Simulation summary

As1 Ge3 P2 [C2/m] was studied in r2SCAN+D3(BJ), where its volume equals 22.1 Å^3/atom. Within DFT (PBEsol), a (11-20)-oriented surface of Co2Al5 intermetallic [R-3m] (4.1 Å film) is found to have a DOS near EF (about ±0.2 eV) of 0.840 states/eV per atom, a spin polarization near the Fermi level of -35.00 % and a max. atomic spin moment ms of 1.322 Bohr magnetons. an ordered SrMg0.5Zn0.5(110) slab [Fm-3m] (8.4 Å film) was studied in DFT (PBEsol) (remark: doubtful), where its DOS near EF (about ±0.2 eV) equals 1.150 states/eV per atom. Within r2SCAN meta-GGA, CaMgAgGaSe4 [I-4] is found to have a polycrystalline shear wave velocity of 1.589 km/s and a Debye temperature from elastic constants of 177.0 K. A neutral vacancy on the As sublattice (VAs) (next to 6 Hf) in ordered Hf0.5Zr0.5Sb0.5As0.5 [P-3m1] (32-atom cell) was studied in r2SCAN+SOC, where its DOS near EF (about ±0.4 eV) equals 0.458 states/eV per atom. Within HSE06 hybrid DFT, a (10-10) film of BaCa3Pd (about 14 Å thick (on the ordered crystal's own axes)) is found to have a theoretical energy band gap of 0.00 eV. Within SevenNet-l3i5 (machine-learned potential), Ni3Ti-type TiPd3 is found to have a volume of 15.2 Å^3/atom. Measurements on TiPd3 (Pm-3m) find a volume of 13.94 Å³/atom (diffraction). Within DFT (PBEsol), TiAgZnIn intermetallic [P4mm] is found to have a frequency of the lowest Γ-point optical mode (negative values denote imaginary frequencies) of 82.58 1/cm. A neutral vacancy on the Au sublattice (VAu) in La5Pd2Au intermetallic [I4/mcm] (32-atom cell) was studied in DFT (PBEsol), where its DOS near EF (about ±0.4 eV) equals 1.158 states/eV per atom. Within DFT (PBEsol), a neutral O interstitial in CrAu5 [Cmmm] (24-atom cell) is found to have a DOS near EF (about ±0.4 eV) of 0.451 states/eV per atom, a spin polarization near the Fermi level of -4.09 %, a net spin magnetic moment per cell of 1.578 Bohr magnetons and a max. atomic spin moment ms of 3.646 Bohr magnetons. Within HSE06 hybrid DFT, Sb incorporated on the Sn sublattice (SbSn) in In2SnS (indium tin sulfide) [I-42d] (1 in 8) (remark: doubtful: it includes the strain energy of another functional's geometry) is found to have a substitution energy E_sub of 0.12 eV. The (010) surface of Rb4IrO4 [C2/m] (9.7 Å film) was studied in r2SCAN meta-GGA (remark: doubtful: two programs disagree under PBEsol), where its net spin moment equals 0.33 μB per atom. Within r2SCAN meta-GGA, Ba2Cu3O5 (barium copper oxide) [Cmmm] is found to have a formation enthalpy of -1.63 eV per atom. A neutral vacancy on the N sublattice (VN) in As3 Ga5 N2 [C2] (30-atom cell) was studied in r2SCAN meta-GGA, where its mean radial displacement of the defect's first coordination shell (positive outward) equals -0.042 angstrom and its maximum atomic displacement in the host lattice equals 0.374 angstrom. Within optB86b-vdW, NiAs-type titanium monosulphide is found to have a DOS near EF (about ±0.2 eV) of 0.645 states/eV per atom and a mean Fermi speed of 2.677 10⁵ m/s. Within PET-MAD-S 1.6 (machine-learned potential), Cd1 Cu1 Mg1 Si2 Ti2 Zn2 [Amm2] is found to have a volume of 15.7 Å^3/atom. Within r2SCAN meta-GGA, a (10-10)-oriented surface of PdRhSe3 (palladium rhodium selenide) [R-3] (3.7 Å film) is found to have a surface energy of 0.43 J/m2. A (010)-oriented surface of YRh2Bi2 intermetallic [Pmmn] (9.5 Å film) was studied in rev-vdW-DF2, where its theoretical energy band gap equals 0.00 eV. Within DFT (PBEsol), InSnSb (indium tin antimonide) [P63mc] is found to have an a-axis lattice constant of 4.242 angstrom, a c-axis lattice parameter of 11.09 angstrom, a crystallographic density Dx of 6.824 g/cm3, a mean nearest-neighbour (NN) spacing of 3.018 angstrom and a shortest interatomic distance of 2.990 angstrom. Within r2SCAN meta-GGA, Rb2KOCl [Cmcm] is found to have an a-axis lattice constant of 4.154 angstrom, a b of 14.21 angstrom and a c-axis lattice parameter of 9.836 angstrom. MgTi2C (magnesium titanium carbide) [R-3m] was studied in PET-MAD-S 1.6 (machine-learned potential) (remark: without LO-TO splitting), where its maximum zone-center phonon frequency (no LO-TO splitting) equals 633 1/cm. Within DFT (PBEsol), a (10-10)-oriented surface of Cu4Zn3Al2 intermetallic [P-3m1] (14.3 Å film) (remark: doubtful: the cells may differ in a second way, such as a distortion that only some of them made, so their differences needn't come from the stated change) is found to have a surface energy of 1.26 J/m2. a Ga1 P1 Sb1 Sr2(010) slab [P21/m] (4.4 Å film) was studied in r2SCAN meta-GGA, where its mean nearest-neighbour (NN) spacing equals 2.624 angstrom, its separation of the film's two opposite outermost atomic planes equals 2.682 angstrom and its shortest interatomic distance equals 2.246 angstrom. Within vdW-DF3-opt2, Li incorporated on the Cr sublattice (LiCr) (12-fold site) in Cr23C6 (chromium carbide) [Fm-3m] (1 in 23) is found to have a DOS near EF (about ±0.4 eV) of 0.801 states/eV per atom. A neutral H interstitial (H_i) in ordered MoVSe3.5Te0.5 [Cm] (24-atom cell, from the pure elements) was studied in rVV10, where its defect formation enthalpy ΔHf equals -0.08 eV. P incorporated on the S sublattice (PS) (3-fold site) in MgTi4S8 (magnesium titanium sulfide) [R-3m] (1 in 32) was studied in DFT-LDA, where its DOS near EF (about ±0.4 eV) equals 0.447 states/eV per atom. A neutral Li interstitial (Li_i) in Ni2PbPtO6 (nickel lead platinum oxide) [R3] (40-atom cell) was studied in HSE06 hybrid DFT, where its DOS near EF (about ±0.4 eV) equals 0.098 states/eV per atom, its spin polarization near the Fermi level equals -16.70 %, its net spin magnetic moment per cell equals 0.197 Bohr magnetons and its max. atomic spin moment ms equals 1.695 Bohr magnetons. Within DFT (PBEsol), Mg substituting for Ni (site 1 of 2) in SrNi4O8 [R-3m] (6.25% Mg) is found to have a DOS near EF (about ±0.4 eV) of 0.583 states/eV per atom, a spin polarization near the Fermi level of 41.18 %, a net spin magnetic moment per cell of 5.823 Bohr magnetons and a max. atomic spin moment ms of 0.862 Bohr magnetons. Sn6Se3S2 [C2/m] was studied in r2SCAN-L, where its DOS near EF (about ±0.4 eV) equals 0.320 states/eV per atom. Within HSEsol, a (110)-oriented surface of YScPt2 intermetallic [Fm-3m] (4.8 Å film) is found to have a work function of 3.13 eV. A neutral At vacancy (site 2 of 4) in CdAt3 [C2] (32-atom cell) was studied in DFT-LDA, where its net spin magnetic moment per cell equals 0.959 Bohr magnetons and its max. atomic spin moment ms equals 0.225 Bohr magnetons. an ordered K0.8Na0.2At(11-20) slab [R-3m] (10.0 Å film) was studied in r2SCAN meta-GGA, where its surface energy equals 0.18 J/m2.